When Al4SiO8 (mullite, Pbam) at ambient pressure is measured, the band gap is 7.7 eV (single crystal, electron energy loss). revTPSS gives Al4SiO8 [No. 12] (at p = 1.5 GPa) a calculated bandgap energy of 4.91 eV.
DFT (LDA) predicts that ordered Sn0.5Ge0.5Se2 [No. 14] (under uniaxial strain of +0.8% in the [010] direction) has a calculated bandgap energy of 0.00 eV.
Experiment gives Mg0.4Zn0.6O (alloy, wurtzite, P63mc) an optical gap of 4.35 eV (film, 298 K, approximate, excitonic absorption edge, barrier layers, optical transmittance). PBEsol+D3(BJ) gives ordered Mg0.4Zn0.6O [No. 8] (applied [010]–[001] shear of +1.5%) a calculated bandgap energy of 1.62 eV.
DFT (LDA) predicts that a sheet of InGaS2 has a calculated bandgap energy of 2.20 eV.
DFT (LDA) predicts that spinel LiV2O4 has a calculated bandgap energy of 0.00 eV.
DFT (LDA) predicts that ScZnTlC2 [P-4m2] (at 5 GPa) has a calculated bandgap energy of 0.00 eV.
DFT-PBEsol gives La2PbS4 [No. 122] (ε_biax = -2.4% in the (110) plane) (remark: doubtful: the k-points may have missed a band edge, or a crossing of bands) a calculated bandgap energy of 2.06 eV.
DFT-r2SCAN predicts that a freestanding sheet of CdCl2 (in-plane εxx = εyy = +2%) has a calculated bandgap energy of 4.60 eV.
DFT-HSE06 gives WHfS2Te2 [No. 156] a calculated bandgap energy of 0.00 eV.
DFT-PBEsol predicts that Sr3HfZrO7 [No. 107] (lattice fixed to that of Sr3HfTiO7) has a calculated bandgap energy of 3.39 eV.
HSE06@PBE predicts that Sn3PtS7Se [R3m] (-0.5% uniaxial strain along [0001]) has a calculated bandgap energy of 1.44 eV.
PBE0 predicts that GeTiO4 [Cmmm] (on the lattice of GeSiO4) has a calculated bandgap energy of 3.93 eV.
DFT-PBEsol gives TiVSi4 [No. 38] (ε_biax = +1.2% in the (001) plane) a calculated bandgap energy of 0.00 eV.
revTPSS predicts that Pt2Pd3RuSi3 [No. 6] has a calculated bandgap energy of 0.00 eV.
Experiment gives unstrained C (diamond, Fd-3m) a band gap of 5.4 eV (0 K). GW (G0W0@PBE) gives C [No. 227] (ε_biax = -1.5% in the (001) plane) a calculated bandgap energy of 5.35 eV.
In the lab, KLaTiO4 (P4/nmm) shows a band gap of 4.09 eV (powder). B3LYP gives layered perovskite KLaTiO4 a calculated bandgap energy of 4.35 eV.